Fe₂PtCo (I4/mmm) | SevenNet-0 (machine-learned potential) | V/N: 12.5 Å3/atom
Ca₃Ru₂O₇ (I4/mmm) | GGA-PBE | net magnetization: 0.33 Bohr magnetons per atom
La₂PtO₄ (I4/mmm), at a pressure of 2 GPa | GGA-PBE | lattice parameter a: 4.074 Å | cell parameter along the c axis: 12.68 Å | calculated density: 8.473 g/cm3 | average distance from each atom to its closest neighbor: 2.235 Å | ⟨dNN⟩ (Pt site, 4-fold coordination): 2.037 Å
H₄MgCdO₄, 2D sheet, in-plane εxx = εyy = +4% | HSE06@PBE | computed minimum direct energy gap: 4.354 eV
SrAuMnAs2 (I-4m2) | GGA-PBEsol | V/N: 21.0 Å3/atom
MgZn₄O₅ (R3̄m), -1.5% (0001) biaxial strain | DFT-LDA | computed bandgap energy: 1.46 eV; vs lab value: Mg0.2Zn0.8O (wurtzite, P63mc): band gap 3.58 eV (film, 300 K, UV-Vis transmittance and reflectance)
PbZrO₃ (Amm2) | GGA-PBEsol | electron effective mass: 0.34 m₀
Si₅GeSb₈ (Pm) | PET-OMAD-S (machine-learned potential) | lowest optical-branch frequency at the BZ center (negative for an imaginary mode): -32.18 cm-1
CdZnSi₂O₆ (R3) | SevenNet-l3i5 (machine-learned potential) | lowest optical-branch frequency at the BZ center (negative for an imaginary mode): 97.25 cm-1
Ba₂LaAg₅S₆ (C2/m) | MS2 | electron effective mass: 0.57 m₀
ZnSnO₂ (P4mm), at a pressure of 1 GPa | PBE+D3(BJ) | directional harmonic mean hole mass ⟨1/mh*⟩⁻¹: 0.714 m₀
Sb₈Se₆Te₅S, 2D sheet, in-plane εxx = εyy = +3% | HSE06@PBE | computed bandgap energy: 0.88 eV